[DFT-r2SCAN] GST-124, neutral Ge vacancy in a sheet, 28-atom host supercell (remark: doubtful): electron work function = 4.81 eV
[DFT (LDA)] Al3P2As [Imm2]: lowest ω_opt(Γ) (< 0 if imaginary) = 107.0 cm^-1, mean high-frequency relative permittivity = 8.699
[HSE06@PBE] ordered In0.75Al0.25As (010) surface [Cm], 8.4 Å thick: calculated minimum direct band gap = 1.739 eV
[DFT-PBEsol] fluorite-type cobalt disilicide: a-axis lattice constant = 5.312 angstrom; vs measured: a = 5.364 Å (cubic)
[PBE0@PBE] 2H-MoTe2 [P63/mmc]: calculated maximum gap around the Fermi energy = 1.737 eV, calculated occupied-unoccupied gap = 1.737 eV; vs measured: band gap = 0.86 eV (2H, 300 K, near-infrared transmission in diamond anvil cell)
[LAK] copper(I) chromite [C2/m]: maximum local spin moment = 2.822 μB; vs measured: CuCrO2 (R-3m): ordered moment = 2.8 μB (single crystal, for Cr, 5 K, neutron diffraction)
[DFT-PBEsol] BaMgGe, (100)-oriented film, film thickness ~12 Å: electron work function = 2.99 eV
[HSE06@PBE] ordered MoS1.5Se0.5 [P-3m1], substitutional Te on the Se site, 1 out of 6: calculated maximum gap around the Fermi energy = 0.759 eV, calculated occupied-unoccupied gap = 0.759 eV; vs measured: MoS1.5Se0.5 (alloy, P63/mmc): optical gap = 1.79 eV (1 layer, photoluminescence)